Calculated properties

r2SCAN+rVV10 predicts that orthorhombic zinc chloride has a magnetic moment of 0.00 μ_B/atom.
r2SCAN meta-GGA predicts that Li₂Cu₅S₅ (P3m1) has a density of 4.30 g/cm3, a cohesive energy of the solid of 3.62 eV/atom and a N(E_F) of 0.649 per eV per atom.
DFT (PBE) predicts that MnFeIrPt (P4mm) has a magnetic moment of 0.00 μ_B/atom.
r2SCAN+D4 predicts that HfTi4Te10 (P-3m1) has a magnetic moment of 0.00 μ_B/atom.
HSE06 hybrid DFT predicts that ordered K₀.₅Na₁.₅O (I4̄2d) has an enthalpy of formation of -1.09 eV/atom.
r2SCAN+U predicts that CuMn₂F₆ (Pbcn) has a bulk modulus K of 90 GPa.
DFT (PBE) predicts that La₅Si₃ (I4/mcm) has a mean atomic volume of 27.9 A^3/atom. In experiments on La5Si3 (I4/mcm), the volume is 28.05 Å³/atom (diffraction).
DFT (PBE) gives CsLa2CuSe4 (Cmcm) a magnetic moment of 0.00 μ_B/atom.
r2SCAN meta-GGA predicts that MgOsSn₄ (I4/mcm) has a density of 8.83 g/cm3, a cohesive energy of the solid of 3.89 eV/atom and a N(E_F) of 0.113 per eV per atom.
DFT (PBE) gives K₂AlIO₆ (Fm3̄m) a calculated E_g of 0.00 eV.
r2SCAN meta-GGA predicts that La₂ZnSi₂ (P6₃/mmc) has a mean atomic volume of 25.7 A^3/atom.
optB86b-vdW gives Cs2Po (Pnma) a mean atomic volume of 50.7 A^3/atom.
r2SCAN meta-GGA gives Ra₂MgMoO₆ (Fm3̄m) a magnetic moment of 0.00 μ_B/atom.
r2SCAN meta-GGA gives Th3HgN (Pm-3m) a mean atomic volume of 24.8 A^3/atom.
r2SCAN meta-GGA gives MnCo₂B (Pna2₁) a max. atomic moment of 2.80 μB, a magnetisation μ_0M of 1.74 T, an unsigned degree of spin polarisation at E_F of 32 % and an energy by which FM order is favored over the best competing order of 93.9 meV per magnetic atom.
r2SCANh predicts that rhombohedral sodium niobate (R3c) has a calculated minimum direct energy gap of 4.19 eV, a density of 4.58 g/cm3 and an energy above the convex hull of competing phases of -51 meV/atom. Experimentally, NaNbO3 (Pbcm) has a smallest direct gap of 4.45 eV (295 K, spectroscopic ellipsometry). Experimentally, NaNbO3 (natroniobite) has a density of 4.4 g/cm³ (natural mineral, specific gravity).
r2SCAN meta-GGA predicts that TaMoC (P2₁2₁2) (spin-restricted) has a mean atomic volume of 13.0 A^3/atom.
r2SCAN+D4 predicts that AsO2Cl3 (C2/c) has an enthalpy of formation of -0.61 eV/atom.
DFT (PBE) predicts that cadmium telluride (Fm3̄m) has a density of 5.43 g/cm3, an energy above the convex hull of competing phases of 92 meV/atom and a cohesive energy of the solid of 1.95 eV/atom. Experiment gives CdTe (F-43m) a cohesive energy of 94.6 kcal/mol (atomization energy per formula unit). Experiment gives CdTe (phase not stated) a density of 5.87 g/cm³ (4 K).
r2SCAN+U predicts that high-temperature V3O5 (C2/c) has an enthalpy of formation of -2.50 eV/atom. As measured, V3O5 (P2/c) has a formation enthalpy of -462 kcal/mol (298 K).
r2SCAN meta-GGA gives Ti₂Ni₂GeSi (P2₁/m) a magnetic moment of 0.00 μ_B/atom.
r2SCAN meta-GGA predicts that Pb2TcO4 (P42/mbc) has a density of 8.16 g/cm3 and a cohesive energy of the solid of 4.77 eV/atom.
r2SCAN meta-GGA gives LiYbAs (P63/mmc) a magnetic moment of 0.00 μ_B/atom.
r2SCAN meta-GGA predicts that LaGaN₂ (I4̄2d) has a mean atomic volume of 14.5 A^3/atom.
r2SCAN meta-GGA predicts that LuMnSi (Pnma) has an enthalpy of formation of -0.66 eV/atom.
r2SCAN+rVV10 predicts that InSn2GeTe (P-3m1) has a mean atomic volume of 32.6 A^3/atom.
r2SCAN+U predicts that Ni₃O₂(BO₃) (P2/m) has a mean atomic volume of 9.1 A^3/atom.
r2SCAN+rVV10 gives Bi2CdO6 (P-31m) a calculated E_g of 0.40 eV.
r2SCAN+U predicts that Cs₂NbVBr₆ (P3̄m1) has a mean atomic volume of 33.8 A^3/atom.
r2SCAN meta-GGA predicts that BaPt₃H₆ (P6/mmm) has an enthalpy of formation of -0.26 eV/atom.
HSE06 hybrid DFT predicts that Na2TaSbO6 (R-3) has an enthalpy of formation of -2.16 eV/atom.
r2SCAN+D4 predicts that GeSiF8 (P-421m) has a density of 2.80 g/cm3 and an energy above the convex hull of competing phases of 6 meV/atom.